DFT results

When Mg₂HgZnS₄ [I-42m, #121] is calculated with r2SCAN, the V/N is 22.5 A^3/atom.

We ran r2SCAN on a (21-31) slab of Nd₆IrO₁₂ [R-3, #148] and found that its specific surface energy is 0.93 J m⁻².

When orthorhombic CaZrO₃ is calculated with r2SCANh, the high-frequency dielectric constant is 4.06, the frequency of the softest optical mode at the Brillouin-zone center is 93 1/cm and the maximum zone-center phonon frequency with LO-TO splitting is 782 1/cm.

We ran Boltzmann equation in r2SCAN, with Hf's mass set to 232 on half-Heusler HfRhSb [F-43m] (temperature: 300, mass of: Hf, mass: 232.0) and found that its directionally averaged κL at 300 K from the r2SCAN phonon BTE with one element's mass altered is 15.20 W/(m·K), its r2SCAN Boltzmann-transport lattice thermal conductivity κl along the best-conducting direction at 300 K after mass substitution on one element is 15.20 W/(m·K), its lowest directional κL at 300 K (r2SCAN, phonon BTE, mass of one element altered) is 15.20 W/(m·K), its lattice thermal conductivity anisotropy κ_max/κ_min at 300 K with one element's mass changed (BTE, r2SCAN) is 1.00, its mean phonon thermal conductivity of the isotopically pure crystal at 300 K from the Boltzmann transport equation in r2SCAN, with the mass of one element altered is 15.34 W/(m·K) and its average phonon linewidth-to-frequency ratio at 300 K from the r2SCAN Boltzmann transport equation with the mass of one element modified is 0.51 %.

When CuIn₂AsS₂ [I-4m2, #119] (temperature: 300) is calculated with Boltzmann equation in the hybrid HSE06, the HSE06-BTE ⟨κl⟩ at 300 K is 6.50 W/(m·K), the lowest principal lattice thermal conductivity (LTC) at 300 K from an HSE06 phonon BTE calculation is 5.72 W/(m·K), the anisotropy factor κ_lat(max)/κ_lat(min) at T = 300 K from the BTE with the HSE06 hybrid functional is 1.20 and the average phonon linewidth as a percentage of frequency at 300 K from a BTE calculation at the HSE06 level is 2.90 %.

When tetragonal ZnP₂ is calculated with DD-r2SCANH with spin-orbit coupling, the computed electronic band gap is 2.20 eV. When it is measured, the band gap is 2.18 eV (single crystal, 293 K).

We ran r2SCAN on LiHf3H8 [Pm-3m] and found that its V/N is 8.4 A^3/atom.

We ran r2SCAN on MgAl₂GeN₄ [I-42m, #121] and found that its calculated density is 3.89 g/cm3, its ΔE vs. competing phases is 38 meV per atom and its cohesive energy Ec is 5.14 eV/atom.

We ran r2SCANh on SrNb₂O₄ [Pbcm, #57] and found that its V/N is 13.3 A^3/atom.

When Ga₄TeSe₃ [P6₃mc, #186] is calculated with r2SCAN+D4, the computed direct band gap is 1.08 eV.

We ran Boltzmann equation in r2SCAN on monazite-type YPO₄ and found that its relative coherence contribution to the lattice thermal conductivity at 300 K (BTE, r2SCAN) is 11.50 %, its max-to-min anisotropy ratio of the phonon thermal conductivity at 300 K from r²SCAN BTE calculations is 1.18, its 300 K lattice thermal conductivity (LTC) in the lowest-κ direction from r2SCAN Boltzmann transport calculations is 3.36 W/(m·K), its mean relative spectral width of the phonon modes at 300 K from Boltzmann transport theory at the r²SCAN level is 1.77 % and its lattice thermal conductivity (κxx + κyy + κzz)/3 at 300 K in r2SCAN is 3.71 W/(m·K). When YPO4 (I41/amd) is measured, the thermal conductivity is 12.02 W/(m K) (polycrystal, 98% dense, 293 K, from thermal diffusivity and specific heat).

We ran r2SCAN+U on ZnFe2Sb2O8(OH)2 [P21/c] and found that its highest magnetic moment on any atom is 3.97 μB, its magnetisation μ0M is 0.00 T and its energy by which FM order is favored over the best competing order is -45 meV per magnetic atom.

We ran r2SCAN on TiCrC₂ [R-3m, #166] and found that its V/N is 9.4 A^3/atom.

We ran r2SCAN on SnTa₂Se₄ [Imm2, #44] and found that its shear modulus μ is 28 GPa and its Young's modulus (Y) is 70 GPa.

When Ac₆IrO₁₂ [R-3, #148] is calculated with Boltzmann equation in r2SCAN, the relative coherence contribution to the lattice thermal conductivity at 300 K (BTE, r2SCAN) is 9.00 % and the mean relative spectral width of the phonon modes at 300 K from Boltzmann transport theory at the r²SCAN level is 2.23 %.

When Ca₆TiO₈ [Fm-3m, #225] is calculated with HSE06, the computed direct band gap is 5.20 eV.